Computed values

InGaAlP3 (space group P3m1), S substituting for P (next to 1 Ga and 3 In), 1 in 12
functional: vdW-DF-C09
theoretical largest energy gap near the Fermi level: 1.134 eV
theoretical gap between the highest occupied and lowest unoccupied levels: 0.000 eV

Li2TaNbO6 (space group R3)
functional: HSE06@PBE
theoretical largest energy gap near the Fermi level: 5.982 eV
theoretical gap between the highest occupied and lowest unoccupied levels: 5.982 eV

MoWCa₂O₈ (space group C2), substitutional N impurity at the O site (site 1 of 4), 12.5% N-doped
functional: PBE0@PBE
remark: doubtful
theoretical largest energy gap near the Fermi level: 2.664 eV

LaCl₃ (space group P-3)
functional: HSE06 hybrid DFT
theoretical largest energy gap near the Fermi level: 5.746 eV
theoretical gap between the highest occupied and lowest unoccupied levels: 5.746 eV
measured: LaCl3 (P63/m): band gap = 7.0 eV

Al₃GaO₆ (space group R3), substitutional Cd impurity at the Ga site, 1/4 substitution
functional: WC
theoretical largest energy gap near the Fermi level: 4.073 eV
theoretical gap between the highest occupied and lowest unoccupied levels: 0.000 eV
measured: Al3GaO6 (alloy, R-3c): band gap = 7.88 eV (film, XPS energy-loss onset)

Al₄Se₃S (space group P3m1)
functional: HSEsol
theoretical largest energy gap near the Fermi level: 1.841 eV
theoretical gap between the highest occupied and lowest unoccupied levels: 1.841 eV

NaGaH4 (space group Cmcm), Mg substituting for Na, 1 in 6
functional: DFT (PBE)
theoretical largest energy gap near the Fermi level: 3.164 eV
theoretical gap between the highest occupied and lowest unoccupied levels: 0.000 eV

ZrHfO₄ (space group P2₁/m), neutral Hf vacancy, periodic cell with 24 atoms
functional: DFT (PBE)
theoretical largest energy gap near the Fermi level: 3.156 eV
theoretical gap between the highest occupied and lowest unoccupied levels: 0.087 eV

WMo3S8 (space group P-6m2)
functional: GFN1-xTB (tight binding)
remark: doubtful: it relaxed to a cell whose proportions differ from the given one's by over 8%
theoretical largest energy gap near the Fermi level: 0.675 eV
theoretical gap between the highest occupied and lowest unoccupied levels: 0.675 eV

ZrHfN₂O (space group Cm), neutral Hf vacancy (site 1 of 3), periodic cell with 30 atoms
functional: TPSS
theoretical largest energy gap near the Fermi level: 1.169 eV
theoretical gap between the highest occupied and lowest unoccupied levels: 0.610 eV

W₄S₃Se₅ (space group P3m1), substitutional Cl impurity at the Se site (site 3 of 5), 1/15 substitution
functional: rev-vdW-DF2
theoretical largest energy gap near the Fermi level: 0.347 eV
theoretical gap between the highest occupied and lowest unoccupied levels: 0.000 eV

HfMg₂SiO₆ (space group R3)
functional: r2SCAN meta-GGA
theoretical largest energy gap near the Fermi level: 5.652 eV
theoretical gap between the highest occupied and lowest unoccupied levels: 5.652 eV

willemite-II Si₃N₄ (space group I-43d), neutral native N interstitial, periodic cell with 56 atoms
functional: PBE0+D4
remark: doubtful
theoretical largest energy gap near the Fermi level: 3.065 eV
measured: undoped Si3N4 (amorphous): band gap = 5.0 eV (stoichiometric)

ZnCd₅S₃Se₃ (space group P3m1), neutral S vacancy (site 1 of 3), periodic cell with 48 atoms
functional: r2SCAN meta-GGA
theoretical largest energy gap near the Fermi level: 1.399 eV
theoretical gap between the highest occupied and lowest unoccupied levels: 1.399 eV

rhombohedral GeTe, substitutional Ga impurity at the Ge site, 1/16 substitution
functional: vdW-DF-cx
theoretical largest energy gap near the Fermi level: 0.206 eV
theoretical gap between the highest occupied and lowest unoccupied levels: 0.000 eV
measured: undoped GeTe (R3m): optical gap = 0.8 eV (crystalline, approximate absorption edge, probably Burstein-shifted above the true gap)

NbAlPb₂O₆ (space group P4/mmm), neutral O vacancy (next to 1 Al and 1 Nb), periodic cell with 30 atoms
functional: PW91
theoretical largest energy gap near the Fermi level: 1.148 eV
theoretical gap between the highest occupied and lowest unoccupied levels: 0.000 eV

chalcopyrite SnZnP₂ (space group I-42d)
functional: DFT-LDA
theoretical largest energy gap near the Fermi level: 0.846 eV
theoretical gap between the highest occupied and lowest unoccupied levels: 0.846 eV
measured: band gap = 1.45 eV (chalcopyrite, 300 K, direct, undoped)

TaFePb₂O₆ (space group Fm-3m), neutral Pb vacancy, periodic cell with 40 atoms
functional: HSE06 hybrid DFT
remark: not the ground state; doubtful: the moment doesn't fit the electron count, so bands are partly filled on this k-mesh
theoretical largest energy gap near the Fermi level: 2.160 eV
theoretical gap between the highest occupied and lowest unoccupied levels: 0.000 eV
total spin moment per cell: 18.5 μB
highest spin moment of any atom: 4.099 μB

ZnSnS₂, substitutional In impurity at the Sn site in a sheet, 11.1% In-doped
functional: HSE06 hybrid DFT
theoretical largest energy gap near the Fermi level: 1.117 eV
theoretical gap between the highest occupied and lowest unoccupied levels: 1.013 eV
total spin moment per cell: 1 μB
highest spin moment of any atom: 0.261 μB

Rb4GaVF12 (space group P-3m1), neutral F vacancy (1-fold site), 36-atom cell
functional: r2SCAN meta-GGA
remark: doubtful: the moment doesn't fit the electron count, so bands are partly filled on this k-mesh
theoretical largest energy gap near the Fermi level: 1.340 eV
theoretical gap between the highest occupied and lowest unoccupied levels: 0.000 eV

Ni2SiO4 (space group Fd-3m)
functional: HSE06 hybrid DFT
theoretical largest energy gap near the Fermi level: 4.561 eV
theoretical gap between the highest occupied and lowest unoccupied levels: 4.561 eV
highest spin moment of any atom: 1.708 μB
measured: Ni2SiO4 (Pnma): ordered moment = 2.08 μB (for Ni, the larger of two sites' moments, at 2 K, by neutron diffraction, on a powder)

Se (space group P3₁21), S at a substitutional site, 1/27 substitution
functional: HSE06@PBE
theoretical largest energy gap near the Fermi level: 1.062 eV
theoretical gap between the highest occupied and lowest unoccupied levels: 1.062 eV
measured: undoped Se (hexagonal (grey, metallic), P3121): band gap = 1.79 eV (300 K)

rhombohedral graphite (C), N at a substitutional site, 3.12% N-doped, under -0.75% (0001) epitaxial strain
functional: MS2
theoretical largest energy gap near the Fermi level: 0.236 eV
theoretical gap between the highest occupied and lowest unoccupied levels: 0.000 eV
measured: undoped C (phase not stated): band gap = 5.48 eV (0 K, indirect)

Y₂GaN₃ (space group P3m1)
functional: HSE06@PBE
theoretical largest energy gap near the Fermi level: 1.950 eV
theoretical gap between the highest occupied and lowest unoccupied levels: 1.950 eV